{"compound": "HfTi3Si2Ge2", "space_group": "Pm", "system": "at 3 GPa", "method": "LDA", "calculated band-gap energy [eV]": 0.00}
{"compound": "YCl3", "system": "2D sheet", "method": "r²SCAN", "hole conductivity effective mass (directional harmonic mean) [mₑ]": 2.963}
{"compound": "orthorhombic Na3TaNb2O9", "space_group": "Amm2", "method": "MACE-MPA-0+D3(BJ) (machine-learned potential)", "E_f [eV atom⁻¹]": -2.68}
{"compound": "WMo3S8", "space_group": "P-6m2", "method": "GFN1-xTB (tight binding)", "remark": "doubtful: it relaxed to a cell whose proportions differ from the given one's by over 8%", "calculated band-gap energy [eV]": 0.68}
{"compound": "cubic PbHfO3", "space_group": "Pm-3m", "method": "HSE", "calculated lowest direct bandgap [eV]": 3.554, "measured": "PbHfO3 (perovskite, Pbam): band gap 3.4 eV (optical measurement)"}
{"compound": "IrAgCuAl9", "space_group": "P4mm", "method": "GGA-PBE", "density of states within about 0.4 eV of the Fermi energy [states/eV per atom]": 0.344}
{"compound": "orthorhombic CaTiO3", "space_group": "Amm2", "method": "r²SCAN", "mean atomic volume [Å^3/atom]": 11.6, "measured": "CaTiO3 (Pnma): volume 11.18 Å³/atom (diffraction)"}
{"compound": "Mg4ZrSnO8", "space_group": "P2/m", "method": "LDA+U", "m_e* [mₑ]": 0.41}
{"compound": "trigonal ordered In0.375Al0.625N", "space_group": "P3m1", "system": "+0.75% [1-100]/[0001] shear strain", "method": "GLLB-SC", "calculated band-gap energy [eV]": 1.19}
{"compound": "InGaAsSb", "space_group": "P3m1", "method": "GGA-PBEsol", "density of states within about 0.2 eV of the Fermi energy [states/eV per atom]": 0.117}
{"compound": "Ti2Ta2NbVC6", "space_group": "Amm2", "method": "GGA-PBEsol", "density of states within about 0.4 eV of the Fermi energy [states/eV per atom]": 0.379}
{"compound": "tetragonal Fe2Co3", "space_group": "I4/mmm", "method": "GGA-PBE", "net magnetization [μ_B/atom]": 2.11}